Simulation summary

AgCu2Al (Pm) | r2SCAN | density of states N(E) averaged over approximately E_F ± 0.4 eV: 0.267 states/eV per atom
Ba2SrPd4Sn3 (P-4m2), neutral Pd-on-Sn antisite (4-fold site), 30-atom cell, from the pure elements | vdW-DF2 (remark: doubtful: it includes the strain energy of another functional's geometry) | formation energy E_f: -0.13 eV
strontium hafnate (No. 148), neutral oxygen monovacancy (VO), periodic cell with 30 atoms | GW (G₀W₀@PBEsol) | calculated max. energy gap near E_F: 2.787 eV | calculated E_LUMO − E_HOMO: 2.596 eV [experiment: undoped SrHfO3 (cubic perovskite, Pm-3m): band gap 6.1 eV]
Mg5MnS6 (C2/m), neutral Mg vacancy (site 2 of 3), 36-atom cell, from the pure elements | LDA (remark: doubtful: it includes the strain energy of another functional's geometry) | formation energy E_f: 3.38 eV
Ba₄PdCuZn₂(112̄0) surface (No. 187), 6.7 Å slab | r2SCAN (remark: doubtful) | density of states N(E) averaged over approximately E_F ± 0.2 eV: 0.909 states/eV per atom
MgPdGa(100) surface (No. 107), 4.9 Å slab | PBEsol (remark: doubtful) | density of states N(E) averaged over approximately E_F ± 0.2 eV: 0.480 states/eV per atom
YTaN₂O(100) surface (No. 62), 11.4 Å slab | HSE06 | calculated band gap: 3.19 eV [experiment: bulk YTaN2O (alloy, Pnma): band gap 2.1 eV (diffuse reflectance)]
potassium dithiomolybdate(001) surface (No. 15), 12.3 Å slab | vdW-DF2 | calculated E_g^dir: 2.385 eV